Calculated properties

## NaLiLa2O4 (sodium lithium lanthanum oxide) (I-4m2)
r2SCAN results
cell volume per atom: 16.2 Å3/atom

## Cs2CrI4 (cesium chromium iodide) (P4/mmm)
r2SCAN+rVV10 results
cell volume per atom: 50.3 Å3/atom

## YMnGe (yttrium manganese germanide) (Pnma)
PBE results
cell volume per atom: 19.4 Å3/atom
expt.: volume 19.69 Å³/atom (diffraction)

## BeNiCl (beryllium nickel chloride) (P4/nmm)
r2SCAN+rVV10 results
cell volume per atom: 17.4 Å3/atom

## LuRuO3 (lutetium ruthenium oxide) (Pnma)
r2SCAN results
cell volume per atom: 11.1 Å3/atom

## MnFe2O4 (R3m)
HSE06 results
cell volume per atom: 10.9 Å3/atom
expt.: MnFe2O4 (Fd-3m): volume 10.96 Å³/atom (diffraction)

## ZrFeP (zirconium iron phosphide) (Pnma)
PBE results
cell volume per atom: 14.0 Å3/atom

## CaCoF6 (calcium cobalt fluoride) (R-3)
r2SCAN results
cell volume per atom: 13.1 Å3/atom

## LiTiO2 (Fddd)
r2SCAN+U results
cell volume per atom: 9.1 Å3/atom

## GeNiO3 (R-3)
r2SCAN results
cell volume per atom: 9.6 Å3/atom

## Cl2Hg3Te2 (I2_13)
HSE06+D3 results
cell volume per atom: 28.3 Å3/atom
expt.: volume 29.01 Å³/atom (diffraction)

## In2HfI6 (indium hafnium iodide) (P2_1/c)
r2SCAN+rVV10 results
cell volume per atom: 38.9 Å3/atom

## Cu3SbSe3 (R-3)
r2SCAN results
cell volume per atom: 21.7 Å3/atom
expt.: Cu3SbSe3 (Pnma): volume 20.70 Å³/atom (diffraction)

## B2Cu2S5Zn (P1)
r2SCAN results
cell volume per atom: 15.1 Å3/atom

## NaHoO2 (sodium holmium oxide) (R3m)
r2SCAN results
cell volume per atom: 14.0 Å3/atom

## Cs3AuSe2 (cesium gold selenide) (R-3c), ISPIN = 1
PBE results
cell volume per atom: 46.0 Å3/atom

## LiCr2O4 (C2/m)
PBE+U results
cell volume per atom: 10.4 Å3/atom

## Li2PbGeS4 (I-42m)
PBE results
cell volume per atom: 21.4 Å3/atom

## Na2Nb3B10 (sodium niobium boride) (P6/mmm)
PBE results
cell volume per atom: 10.2 Å3/atom

## FeZrCl6 (iron zirconium chloride) (P-31c)
r2SCAN+U+rVV10 results
cell volume per atom: 25.0 Å3/atom
expt.: volume 25.20 Å³/atom (diffraction)

## Rh-Hf-Ga compound Rh2HfGa (Fm-3m)
r2SCAN results
cell volume per atom: 15.3 Å3/atom

## K2LiVBr6 (potassium lithium vanadium bromide) (C2/m)
r2SCAN+rVV10 results
cell volume per atom: 28.3 Å3/atom

## Na2CdCl4 (sodium cadmium chloride) (Imma)
r2SCAN results
cell volume per atom: 26.1 Å3/atom

## Cl2NbO4U (P-1)
r2SCAN+rVV10 results
cell volume per atom: 19.4 Å3/atom

## NbNS4 (P-1)
r2SCAN+rVV10 results
cell volume per atom: 22.5 Å3/atom

## PbUO4 (lead uranium oxide) (Pbcm)
r2SCAN+rVV10 results
cell volume per atom: 15.1 Å3/atom

## MnB3 (manganese boride) (C2/m)
r2SCAN results
cell volume per atom: 7.4 Å3/atom

## La2PdPtBi2 (I-42d)
HSE06 results
cell volume per atom: 27.4 Å3/atom

## CrB-type SiSr (Cmcm)
r2SCAN results
cell volume per atom: 27.7 Å3/atom
expt.: volume 27.64 Å³/atom (diffraction)

## Ba3P2Se8 (C2)
r2SCAN results
cell volume per atom: 30.0 Å3/atom

## CsV3Te3 (P-1)
r2SCAN+rVV10 results
cell volume per atom: 28.9 Å3/atom

## Li-Zn compound LiZn3 (Pm-3m)
r2SCAN results
cell volume per atom: 14.0 Å3/atom